Computed values

rhombohedral Al4C3 [R-3m], -1.5% biaxial strain in the (0001) plane by DFT-PBE => cell volume per atom 11.4 Å^3/atom; vs experiment: unstrained Al4C3 (R-3m): volume = 11.42 Å³/atom (diffraction)
KBa2V3O9 [P-3m1] by DFT-r2SCAN => net magnetic moment μ 0.00 μB/atom
hexagonal Ta2NbN3 (tantalum niobium nitride) [P-6], -2.4% isotropic strain within the (0001) plane by DFT-PBE => ε⊥ (normal to the (0001) plane) 1.279 %
rhombohedral AlBSb2 [R3m], +0.75% isotropic strain within the (0001) plane by DFT-r2SCAN => lattice constant a 4.064 Å, cell length c 20.24 Å, density ρ 4.840 g/cm^3, nearest-neighbor distance averaged over all atoms 2.405 Å, shortest center-to-vertex distance in the B coordination polyhedron 2.296 Å, longest B bond length in the first coordination shell 2.451 Å
triclinic TlCsAs2F12 [P-1] by DFT-PBE => longest Tl bond length in the first coordination shell 3.193 Å
Hg2SSe [P4/mmm] by SevenNet-0 (machine-learned potential) => bulk modulus 54 GPa
tetragonal W4BTe [I-4m2] by DFT-PBE => E_form 1.21 eV atom⁻¹
stannous selenide, 2D slab by DFT (LDA) => lowest zone-center optical phonon frequency (negative if imaginary) 46.72 cm^-1
cubic CdCu3O4 (cadmium copper oxide) [Pm-3m] by PW91 => D(E) averaged from about 0.2 eV below to about 0.2 eV above EF 0.702 states/eV per atom
hexagonal Cd4CrAlO7 (cadmium chromium aluminum oxide) [P63/mmc] by PBE+U => E_form -1.83 eV atom⁻¹
tetragonal Cd3Pb3S2Se4 [P4mm] by PET-MAD-S 1.6 (machine-learned potential) => cell volume per atom 25.6 Å^3/atom
FeIn2S4 [Fd-3m], spins ferromagnetic by DFT-PBEsol => D(E) averaged from about 0.4 eV below to about 0.4 eV above EF 0.380 states/eV per atom, spin polarization near EF -91.34 %, highest spin moment of any atom 3.054 μB
rhombohedral thallium bismuth disulfide [R-3m], -0.75% isotropic strain within the (0001) plane by PET-OMat-S (machine-learned potential) => cell volume per atom 27.5 Å^3/atom; vs experiment: unstrained TlBiS2 (R-3m): volume = 26.59 Å³/atom (295 K, diffraction)
orthorhombic HfSnS4 (hafnium tin sulfide) [Cmmm] by MACE-MPA-0 (machine-learned potential) => cell volume per atom 23.0 Å^3/atom
monoclinic SnGe2SiO8 [C2/m], -1% isotropic strain within the (001) plane by PBEsol+D3 => harmonic mean of the directional hole effective masses 1.384 m0
tetragonal Ni3Li4O3F4 [I4/mmm] by PBE+U => cell volume per atom 8.9 Å^3/atom
In6Te7 [P21/m], at 4 GPa by DFT-PBEsol => longest In bond length in the first coordination shell 3.762 Å, dilatation ΔV/V -8.960 %
trigonal Ga5AlP6 (gallium aluminum phosphide) [P3m1], applied [0001]–[1-100] shear of +4.5% by GLLB-SC (remark: doubtful: the result may have an error that comes from the set-up or the analysis) => harmonic mean of the directional hole effective masses 0.283 m0
rhombohedral ordered CdS0.5Se0.5 [R3m], +1% isotropic strain within the (0001) plane by DFT-PBE => effective mass of electrons 0.08 m0
tetragonal Ba2CeWS6 (barium cerium tungsten sulfide) [P4/mmm] by DFT-PBEsol => cell volume per atom 24.9 Å^3/atom
BaCaHf2O6 [Amm2] by DFT-r2SCAN (remark: doubtful: two programs disagree under PBEsol) => harmonic mean of the directional hole effective masses 1.804 m0
trigonal CSiO4 [P-3m1] by DFT-r2SCAN => cell volume per atom 13.6 Å^3/atom
Na2ZnHgBr6 [P4/mmm], at 4.5 GPa by DFT-PBEsol => calculated band gap 0.00 eV
AlZr2N MAX phase by DFT-PBE => cell volume per atom 16.5 Å^3/atom
rhombohedral Ge7C5 [R3] by DFT-PBEsol => effective mass of electrons 0.33 m0
monoclinic La2ScAlO6 (lanthanum scandium aluminum oxide) [Pm] by WC (remark: doubtful) => harmonic mean of the directional hole effective masses 1.727 m0
cubic perovskite FeBaO3 by DFT-r2SCAN => cell volume per atom 12.2 Å^3/atom; vs experiment: FeBaO3 (R3m): volume = 13.08 Å³/atom (293 K, diffraction)
trigonal Hf5NbN6 (hafnium niobium nitride) [P-3m1], -1% isotropic strain within the (0001) plane by DFT-PBE => calculated band gap 0.00 eV
tetragonal Pb2SnTiO6 (lead tin titanium oxide) [P4mm] by AM05 => harmonic mean of the directional hole effective masses 0.598 m0
C40 Al2W by SevenNet-0 (machine-learned potential) => E_form -0.20 eV atom⁻¹
tetragonal argentic oxide [P42/mmc] by PET-OMat-S (machine-learned potential) => cell volume per atom 15.1 Å^3/atom; vs experiment: AgO (C2/c): volume = 13.33 Å³/atom (diffraction)
trigonal GaInNSb [P3m1], +3% biaxial (0001) strain at constant perpendicular cell length by DFT-PBE => D(E) averaged from about 0.2 eV below to about 0.2 eV above EF 0.199 states/eV per atom, total energy per atom referenced to zero strain 17.19 meV per atom, average in-plane stress (σxx + σyy)/2 (tensile > 0) 3.675 GPa